Calculations on CsGeI₂Br [Pm] with r2SCAN+rVV10 yield a hole effective mass in the heaviest direction of 0.29 m0, an energy separation to the next band at the valence band maximum of 1.42 eV, a smallest splitting between the lowest and next conduction bands near the conduction band minimum of 0.12 eV, a minimum VB1–VB2 splitting over states near the VBM of 1.32 eV, a splitting between the spin-up and spin-down conduction band minima of 0.00 eV and an energy separation between the VBM and the opposite-spin valence band edge of 0.00 eV.
With r2SCAN, we obtain for Ni(CN)₂ [Fmm2] a density of 2.26 g/cm^3, a decomposition energy (negative if stable) of 299 meV/atom and a cohesive energy of 5.60 eV/atom. Experiment gives Ni(CN)2 (tetragonal) a density of 2.393 g/cm³.
Calculations on HgGaF4 [P2/m] with r2SCAN yield a cell volume per atom of 16 Å³/atom.
Calculations on RbK7ZnSn [P3m1] with r2SCAN yield a theoretical bandgap of 0.0 eV.
With r2SCAN+D3, we obtain for Bi₂IBr [C2/m] a theoretical minimum direct band gap of 1.09 eV. When BiBr0.5I0.5 (alloy, C2/m) is measured, the band gap is 0.1 eV (77 K, laser ARPES on cleaved).
With r2SCAN+rVV10, we obtain for Cs₂LiBiCl₆ (cesium lithium bismuth chloride) [Fm3̄m] a formation energy from the elements of -1.9 eV/atom.
Calculations on MoPN [P6₃mc] (temperature: 300) with Boltzmann equation in r2SCAN yield a directionally averaged lattice contribution to the thermal conductivity at 300 K (DFT, r2SCAN) of 75.5 W m⁻¹ K⁻¹, a lowest directional κL at 300 K (r2SCAN, phonon BTE) of 68.90 W m⁻¹ K⁻¹, a ratio of largest to smallest principal lattice thermal conductivity at 300 K from the phonon Boltzmann equation at the r²SCAN level of 1.29, a mean relative phonon linewidth at 300 K (BTE, r2SCAN) of 0.2 % and an off-diagonal fraction κOD/κL at 300 K (BTE, r2SCAN) of 0.0 %.
Calculations on NaNbMoO6 [R3] with r2SCAN yield a cell volume per atom of 13 Å³/atom.